Simulation summary

ordered TiSi0.5Ge0.5 (space group P-6m2) | PET-OMat-S (machine-learned potential) | formation enthalpy: -0.40 eV per atom
BaSr2Zr3O9 (space group P-3m1) | rigid-ion Morse (force field) | modulus of rigidity (Hill average): 101.5 GPa | E_Hill: 256.5 GPa | maximum phonon frequency at Γ (simulation cell): 947.0 cm⁻¹ | Hill-averaged Poisson ratio: 0.264 | longitudinal acoustic velocity (polycrystalline average): 7.537 km s⁻¹ | vt (polycrystal): 4.268 km s⁻¹
GaAlO3 (space group R32) | PBE+D3 | calculated largest gap near EF: 3.703 eV | calculated HOMO-LUMO energy gap ΔEHL: 3.703 eV [expt.: GaAlO3 (alloy, R-3c): band gap 6.45 eV (film, XPS energy-loss onset)]
ordered In0.25Ga0.75S (space group P3m1), Zn atom occupying a Ga lattice site (ZnGa) (site 1 of 3), site fraction 1/12 | r²SCAN0 (remark: doubtful) | calculated largest gap near EF: 1.663 eV | total spin magnetic moment of the cell: 0.500 Bohr magnetons | highest spin moment of any atom: 0.095 Bohr magnetons
PtPdSe2S2 (space group P21/c), neutral antisite Se on the S sublattice (SeS), 24 atoms per supercell | HSE06@PBE | calculated largest gap near EF: 0.977 eV | calculated HOMO-LUMO energy gap ΔEHL: 0.977 eV
Cr4GaAlC2 (space group P-6m2), Cd atom occupying an Al lattice site (CdAl), site fraction 1/4 | revPBE | DOS near EF (about ±0.4 eV): 0.858 states/eV per atom
YScInN3 (space group P3m1), Ga substituting for In, 1 in 4 | PBEsol | calculated largest gap near EF: 0.990 eV | calculated HOMO-LUMO energy gap ΔEHL: 0.990 eV
BiSc3SeTe5 (space group Cm) | LDA | calculated bandgap: 0.41 eV
HfZrCN (space group R3m), (11-20)-oriented surface, slab thickness = 4.9 Å | PBE | average distance from each atom to its closest neighbor: 2.202 Å | slab thickness d between the centres of the outermost atoms: 3.311 Å | smallest interatomic separation: 2.125 Å
Ge2SnN4 (space group Pm) | MACE-MPA-0 (machine-learned potential) | modulus of rigidity (Hill average): 49.67 GPa | E_Hill: 133.3 GPa | maximum phonon frequency at Γ (simulation cell): 785.7 cm⁻¹
Pb2SnS2Se (space group Cm), (010) surface, 8.5 Å film | PBE | electron affinity χ: 3.36 eV
LiPtAl2 (space group Fm-3m), neutral antisite Al on the Pt sublattice (AlPt), 32-site supercell, all Δμ = 0 relative to the elemental phases | PBEsol (remark: doubtful) | formation energy: 3.35 eV
IrPtGe2 (space group Pmn21), (100)-oriented surface, slab thickness = 3.7 Å | PBEsol | specific surface energy: 1.25 J/m2
AlSb (space group F-43m), neutral Al vacancy (VAl), 32 atoms per supercell | LDA (remark: doubtful) | total spin magnetic moment of the cell: 0.000 Bohr magnetons | highest spin moment of any atom: 0.000 Bohr magnetons
ordered Mg0.5Cd0.5Te (space group I-42d), (110)-oriented surface, slab thickness = 4.6 Å | optB88-vdW | electron affinity χ: 3.16 eV
Na2PdC2 (space group P-3m1), at a (0001) biaxial strain of -1.2%, indices referred to the ordered structure's axes | PBEsol | unit cell dimension a: 4.405 Å | c lattice constant: 5.226 Å [expt.: unstrained Na2PdC2 (P-3m1): a = 4.464 Å (powder diffraction)]
SnS2 (space group Fd-3m) | PBEsol0 | calculated largest gap near EF: 2.596 eV | calculated HOMO-LUMO energy gap ΔEHL: 2.596 eV [expt.: SnS2 (P-3m1): band gap 2.28 eV (single crystal, 300 K, indirect, XPS and IPES)]
ScLaBiFeO6 (space group R3), neutral O vacancy (VO) (4-fold site), 30 atoms per supercell | PBEsol (remark: not the ground state) | average outward relaxation of the first-neighbor shell around the defect: 0.037 Å | largest displacement of a host atom: 1.310 Å
RuPdGeSi (space group P21), (100)-oriented surface, slab thickness = 9.6 Å | r2SCAN | work function φ: 4.39 eV
Ni3Ag3Sn2 (space group P-4m2) | PBE | bulk modulus: 116 GPa
OsSbSe (space group P21/c), (100)-oriented surface, slab thickness = 11.7 Å | SCAN | electron affinity χ: 4.66 eV
ordered Hf0.5Zr0.5O2 (space group P-4m2), Ti atom occupying a Zr lattice site (TiZr), site fraction 1/4 | PBE | mean dopant-site bond length (CN = 4): 1.892 Å
VSi2 (space group P3112), Bi atom occupying a Si lattice site (Bi(Si)), site fraction 1/18 | LDA | DOS near EF (about ±0.4 eV): 0.480 states/eV per atom
Cd2Zn3Te5 (space group I-4m2) | SevenNet-l3i5 (machine-learned potential) | bulk modulus: 40 GPa
stishovite (SiO2), Ge atom occupying a Si lattice site (GeSi), site fraction 1/8 | HSE06@PBE | calculated largest gap near EF: 6.833 eV | calculated HOMO-LUMO energy gap ΔEHL: 6.833 eV [expt.: undoped SiO2 (P42/mnm): optical gap 8.75 eV (single crystal, 290 K, optical absorption threshold)]
6H-ZnS (space group P63mc), (10-10)-oriented surface, slab thickness = 11.1 Å | HSE06@PBE | E_vac − E_VBM: 5.91 eV [expt.: ZnS (phase not stated): ionisation energy 7.5 eV]
VOF (space group Pmmn), sheet, 1 layer | PBE+D3(BJ) | work function φ: 5.45 eV
PtSeTe (space group P3m1), neutral interstitial F atom (F(i)), 27 atoms per supercell | PBE+D3(BJ) | DOS near EF (about ±0.4 eV): 0.290 states/eV per atom
ordered Sn0.5Si0.5C (space group P63mc), (11-20)-oriented surface, slab thickness = 5.0 Å | PBE | E_vac − E_VBM: 4.70 eV
CsW3O9 (space group P6/mmm), neutral W vacancy (VW), 26 atoms per supercell | PBEsol | DOS near EF (about ±0.4 eV): 0.634 states/eV per atom
W6Cr7 (space group R-3m) | PET-OMat-S (machine-learned potential) | atomic volume: 13.8 Å3/atom
IrNi3 (space group R-3m), (11-20) surface, 6.5 Å film | r²SCAN+rVV10 | DOS near EF (about ±0.2 eV): 1.143 states/eV per atom | spin polarization P close to the Fermi level: -57.08 % | highest spin moment of any atom: 1.001 Bohr magnetons